DFT results

Formula & Symmetry & System & expt. & Method & Volume [Å³ per atom] \\
\hline
orthorhombic InS (indium monosulfide) & Pnnm, No. 58 & +3% uniaxial strain along [100] & unstrained InS (Pnnm): volume 23.29 Å³/atom (diffraction) & DFT (r2SCAN) & 25.3 \\
orthorhombic NbGe & Immm, No. 71 & -0.75% uniaxial strain along [100] & - & DFT (r2SCAN) & 17.6 \\